According to DFT-PBEsol, AuAlO2 (Pna2_1) has a lowest zone-centre optic mode frequency (negative when imaginary) of 45.82 1/cm, a ⟨ε_∞⟩ of 4.610 and an orientationally averaged refractive index in the long-wavelength limit of 2.147.

At the sX-LDA level, plumbic chloride (PbCl4) (I-42m) (at 1.5 GPa) shows a lowest zone-centre optic mode frequency (negative when imaginary) of 68.88 1/cm.

According to DFT-HSE06, Ba2TlTaO6 (Fm-3m) has a lowest zone-centre optic mode frequency (negative when imaginary) of -88.31 1/cm.

According to DFT-HSE06, NbRh3 (Pm-3m) (-3% biaxial strain in the (111) plane, other dimensions held) has a lowest zone-centre optic mode frequency (negative when imaginary) of 161.7 1/cm.

At the DFT-r2SCAN level, CsYHgF6 (P312) (-1% uniaxial strain along [0001]) shows a lowest zone-centre optic mode frequency (negative when imaginary) of 48.50 1/cm, a ⟨ε_∞⟩ of 2.094, an orientationally averaged refractive index in the long-wavelength limit of 1.447 and a linear birefringence (e-ray index minus o-ray index) of -0.072.

At the DFT-r2SCAN level, B2CSe (I-42d) shows a lowest zone-centre optic mode frequency (negative when imaginary) of 248.6 1/cm.

According to PET-OMat-S (machine-learned potential), In2Al3As3Sb2 (Imm2) has a lowest zone-centre optic mode frequency (negative when imaginary) of 36.58 1/cm, an orientation-averaged phonon thermal conductivity at room temperature of 9.267 W/mK and an average κ_L at room temperature (isotopically pure) of 9.318 W/mK.

According to r2SCAN+rVV10, Sn2ZrS3Te3 (P3m1) has a lowest zone-centre optic mode frequency (negative when imaginary) of 16.44 1/cm.

According to DFT-PBEsol, CaPd2P2 (P4/mmm) has a lowest zone-centre optic mode frequency (negative when imaginary) of 88.99 1/cm, a ρ_ph(300 K) in the ab plane of 23.31 μΩ cm, a phonon-limited resistivity along the c axis at room temperature of 22.36 μΩ cm, a dimensionless electron–phonon coupling λ_el-ph of 0.608 and a mean free path of electrons at room temperature of 9.015 nm. In the lab, CaPd2P2 (I4/mmm) shows an electron–phonon coupling constant of 0.46 (single crystal, by McMillan's formula).

At the DFT-r2SCAN level, SrBi2O6 (P-31m) (+4.5% biaxial strain in the (10-10) plane, other dimensions held) shows a lowest zone-centre optic mode frequency (negative when imaginary) of 74.74 1/cm.

At the DFT-PBEsol level, VCrO2 (R-3m) (on the lattice of VMoO2) shows a lowest zone-centre optic mode frequency (negative when imaginary) of 149.5 1/cm.

At the HSE12s level, NiPd2In3 (P-3m1) shows a lowest zone-centre optic mode frequency (negative when imaginary) of 65.46 1/cm.